Ni2Mn2Th5N9 in Immm by r2SCAN+rVV10 => formation enthalpy -1.4 eV atom⁻¹
NiPdP4 in P-1 by r2SCAN+D4 => formation enthalpy -0.5 eV atom⁻¹
Ta3Au2C2 in R-3m by r²SCAN => formation enthalpy -0.5 eV atom⁻¹
TlBi2B5O12 in Pnma by HSE06+D3 => formation enthalpy -2.0 eV atom⁻¹
Hg2TaF6 in P-31c by r2SCAN+rVV10 => formation enthalpy -2.7 eV atom⁻¹
Au2Ti5Sn17O48 in C2 by r2SCANh => formation enthalpy -2.0 eV atom⁻¹
Ba3BeO4 in R-3c by r2SCAN+rVV10 => formation enthalpy -2.9 eV atom⁻¹
La2Pd6Si in Fm-3m by r²SCAN => formation enthalpy -0.9 eV atom⁻¹
zincblende zinc(II) sulfide in F-43m by HSE06+D3 => formation enthalpy -1.0 eV atom⁻¹ [experiment: formation enthalpy -202.9 kJ/mol (sphalerite, 298 K)]
scandium orthoaluminate in R3c by HSE => formation enthalpy -3.4 eV atom⁻¹
PbBiCuO2Se in P4/nmm by r2SCAN+rVV10 => formation enthalpy -0.9 eV atom⁻¹
CsThPd4Si2P2 in P4/mmm by r²SCAN => formation enthalpy -0.7 eV atom⁻¹
Ag3Mo2O8 in R-3m by r²SCAN => formation enthalpy -1.3 eV atom⁻¹
beryllium aluminium oxide in Fd-3m by r2SCAN+rVV10 => formation enthalpy -3.2 eV atom⁻¹ [experiment: BeAl2O4 (Pnma): formation enthalpy -2301 kJ/mol (298 K, Kubaschewski's thermochemical tables)]
Hf2TaWC4 in P63/mmc by GGA-PBEsol => formation enthalpy -0.7 eV atom⁻¹
CsPr3Ru4Ir4Si8 in P4/mmm by r²SCAN => formation enthalpy -0.9 eV atom⁻¹